DFT results

Within MACE-MPA-0 (machine-learned potential), BaAu2HfSe3S in P1 (remark: doubtful: it relaxed to a cell whose proportions differ from the given one's by over 8%) is found to have a mean atomic volume of 30.1 Å3/atom. thallium(I) hexafluorophosphate in R-3m (+0.8% (0001) biaxial strain) was studied in DFT (PBEsol) (remark: doubtful: two programs disagree under PBEsol), where its mean atomic volume equals 15.2 Å3/atom. In the lab, unstrained TlPF6 (Pa-3) shows a volume of 15.64 Å³/atom (diffraction).